DFT results

GGA-PBEsol gives Ta2O5 (space group Pmmn) (-1.5% uniaxial deformation along [001]) a length of lattice vector a of 3.853 Å, a lattice parameter b of 13.02 Å, a c-axis length of 3.809 Å, a crystallographic density Dx of 7.681 g/cm^3, a mean nearest-neighbor separation of 1.929 Å and a minimum distance from Ta to its nearest neighbors of 1.905 Å. In the lab, unstrained Ta2O5 (phase not stated) shows a density of 8.24 g/cm³. GGA-PBEsol predicts that a sheet of W2Se3S has a length of lattice vector a of 3.238 Å, a lattice parameter b of 5.604 Å, a mean nearest-neighbor separation of 2.460 Å, a vertical distance between the top and bottom atoms of 3.398 Å, a minimum distance from S to its nearest neighbors of 2.396 Å and a longest S bond length in the first coordination shell of 2.403 Å. r2SCAN meta-GGA predicts that Ga2TeS (space group R-3m) ((10-10) in-plane biaxial strain of -1%) has a length of lattice vector a of 4.010 Å, a c-axis length of 18.95 Å, a crystallographic density Dx of 5.761 g/cm^3, a mean nearest-neighbor separation of 2.684 Å, a minimum distance from S to its nearest neighbors of 2.628 Å and a longest S bond length in the first coordination shell of 2.852 Å. GGA-PBE gives YSc3O6 (space group R3) a length of lattice vector a of 5.468 Å, a c-axis length of 14.46 Å, a crystallographic density Dx of 4.255 g/cm^3 and a mean nearest-neighbor separation of 2.089 Å. PBE+D3(BJ) predicts that CuSnO2 (space group P4mm) (+1.5% uniaxial deformation along [001]) has a length of lattice vector a of 3.852 Å, a crystallographic density Dx of 5.818 g/cm^3, a mean nearest-neighbor separation of 2.033 Å, a minimum distance from Cu to its nearest neighbors of 1.960 Å, a longest Cu bond length in the first coordination shell of 1.960 Å and an average lateral strain of -0.167 %. PBE+U predicts that Mg2FeGaO5 (space group Ima2) has a length of lattice vector a of 13.82 Å, a lattice parameter b of 5.277 Å and a c-axis length of 5.315 Å. GGA-PBE gives Sn2CSiO8 (space group C2) ((100) in-plane biaxial strain of +2%) a length of lattice vector a of 6.777 Å, a lattice parameter b of 6.937 Å, a c-axis length of 7.468 Å, a crystallographic density Dx of 3.837 g/cm^3, a mean nearest-neighbor separation of 1.599 Å and a minimum distance from Sn to its nearest neighbors of 1.964 Å. r2SCAN meta-GGA predicts that CuAlTi2O6 (space group R3) has a length of lattice vector a of 5.014 Å, a c-axis length of 13.47 Å, a crystallographic density Dx of 4.794 g/cm^3, a mean nearest-neighbor separation of 1.898 Å, a minimum distance from Al to its nearest neighbors of 1.891 Å and a longest Al bond length in the first coordination shell of 1.969 Å. PBE+U predicts that Pb2FeGe2O7 (space group P-421m) has a length of lattice vector a of 8.468 Å and a c-axis length of 5.449 Å. r2SCAN meta-GGA predicts that Mg2PtPd (space group Fm-3m) (+0.5% uniaxial deformation along [111]) has a length of lattice vector a of 6.290 Å, a crystallographic density Dx of 9.346 g/cm^3, a mean nearest-neighbor separation of 2.720 Å, a minimum distance from Pt to its nearest neighbors of 2.720 Å, a longest Pt bond length in the first coordination shell of 2.734 Å and an average lateral strain of -0.120 %. GGA-PBEsol gives RuPd2NiSi4 (space group Pm) a length of lattice vector a of 5.597 Å, a lattice parameter b of 3.123 Å, a c-axis length of 6.175 Å, a crystallographic density Dx of 7.460 g/cm^3, a mean nearest-neighbor separation of 2.370 Å and a lattice angle β of the conventional cell of 90.48 °. GGA-PBEsol predicts that MgO (+3% uniaxial deformation along [111]) has a length of lattice vector a of 4.241 Å, a crystallographic density Dx of 3.511 g/cm^3, a mean nearest-neighbor separation of 2.121 Å, a minimum distance from Mg to its nearest neighbors of 2.121 Å, a longest Mg bond length in the first coordination shell of 2.121 Å and an average lateral strain of -0.389 %. In the lab, unstrained MgO (Fm-3m) shows a = 4.212 Å (diffraction). In the lab, unstrained MgO (periclase, Fm-3m) shows a density of 3.584 g/cm³ (single crystal, 298 K). GGA-PBEsol gives BaMnWSnO6 (space group F-43m) a length of lattice vector a of 8.055 Å, a crystallographic density Dx of 7.508 g/cm^3 and a mean nearest-neighbor separation of 2.133 Å. GGA-PBEsol predicts that GeSiO4 (space group C2221) has a length of lattice vector a of 7.065 Å, a lattice parameter b of 7.070 Å, a c-axis length of 7.007 Å, a crystallographic density Dx of 3.126 g/cm^3, a mean nearest-neighbor separation of 1.648 Å and a minimum distance from Si to its nearest neighbors of 1.628 Å. GGA-PBEsol predicts that Ta5NbN6 (space group P-6) (+1.2% uniaxial strain along [11-20]) has a length of lattice vector a of 5.185 Å, a c-axis length of 5.784 Å, a crystallographic density Dx of 13.23 g/cm^3, a mean nearest-neighbor separation of 2.079 Å, a minimum distance from N to its nearest neighbors of 2.038 Å and a longest N bond length in the first coordination shell of 2.172 Å. r2SCAN meta-GGA gives Ba2STe (space group R-3m) (+0.75% biaxial strain in the (0001) plane) a length of lattice vector a of 4.786 Å, a c-axis length of 23.29 Å, a crystallographic density Dx of 4.683 g/cm^3, a mean nearest-neighbor separation of 3.329 Å, a minimum distance from S to its nearest neighbors of 3.278 Å and a longest S bond length in the first coordination shell of 3.278 Å. GGA-PBEsol gives InGaPAs (space group Pm) a length of lattice vector a of 7.081 Å, a lattice parameter b of 4.065 Å, a c-axis length of 7.086 Å, a crystallographic density Dx of 5.030 g/cm^3, a mean nearest-neighbor separation of 2.445 Å and a lattice angle β of the conventional cell of 109.9 °. GGA-PBE predicts that Cd2ZnS3 (space group Imm2) (under 6 GPa) has a length of lattice vector a of 3.930 Å, a lattice parameter b of 11.90 Å, a c-axis length of 5.648 Å, a crystallographic density Dx of 4.859 g/cm^3, a mean nearest-neighbor separation of 2.364 Å and a minimum distance from Zn to its nearest neighbors of 2.293 Å. DFT-LDA predicts that Cs2CdSe2O6 (space group R-3m) (-0.75% biaxial strain in the (10-10) plane) has a length of lattice vector a of 5.768 Å, a c-axis length of 20.01 Å, a crystallographic density Dx of 5.500 g/cm^3, a mean nearest-neighbor separation of 2.005 Å, a minimum distance from Cd to its nearest neighbors of 2.297 Å and a longest Cd bond length in the first coordination shell of 2.311 Å. Experimentally, unstrained Cs2CdSe2O6 (R-3m) has a = 5.825, c = 20.801 Å (298 K, diffraction). GGA-PBE predicts that Rb4Au7Sn2 (space group R-3m) has a length of lattice vector a of 6.957 Å, a c-axis length of 29.54 Å, a crystallographic density Dx of 7.878 g/cm^3, a mean nearest-neighbor separation of 2.974 Å, a minimum distance from Au to its nearest neighbors of 2.654 Å and a longest Au bond length in the first coordination shell of 2.813 Å. Measurements on it find a = 6.801, c = 29.09 Å (single crystal, single-crystal X-ray diffraction). rev-vdW-DF2 gives PtReS4 (space group P2/m) (under 1 GPa) a length of lattice vector a of 5.037 Å, a lattice parameter b of 3.323 Å, a c-axis length of 6.335 Å, a crystallographic density Dx of 7.986 g/cm^3, a mean nearest-neighbor separation of 2.389 Å and a minimum distance from Re to its nearest neighbors of 2.380 Å. GGA-PBE predicts that GaAlNP (space group P3m1) ((0001) in-plane biaxial strain of -0.8%) has a length of lattice vector a of 3.491 Å, a c-axis length of 11.74 Å, a crystallographic density Dx of 3.796 g/cm^3, a mean nearest-neighbor separation of 2.057 Å, a minimum distance from N to its nearest neighbors of 1.909 Å and a longest N bond length in the first coordination shell of 2.094 Å. GGA-PBEsol gives Mo4Cr2CN5 (space group P3m1) ((0001) in-plane biaxial strain of -3.6%) a length of lattice vector a of 2.693 Å, a c-axis length of 16.78 Å, a crystallographic density Dx of 8.979 g/cm^3, a mean nearest-neighbor separation of 2.074 Å, a minimum distance from Cr to its nearest neighbors of 1.988 Å and a longest Cr bond length in the first coordination shell of 2.015 Å. GGA-PBEsol gives Ti2NbVN4 (space group R3m) ((10-10) in-plane biaxial strain of +1.5%) a length of lattice vector a of 2.964 Å, a c-axis length of 29.77 Å, a crystallographic density Dx of 6.417 g/cm^3, a mean nearest-neighbor separation of 2.088 Å, a minimum distance from N to its nearest neighbors of 2.047 Å and a longest N bond length in the first coordination shell of 2.203 Å.